First-principles data

GFN1-xTB (tight binding) predicts that RuO2 (space group No. 136) has an atomic volume of 11 Å³/atom. As measured, RuO2 (P42/mnm) has a volume of 10.46 Å³/atom (diffraction).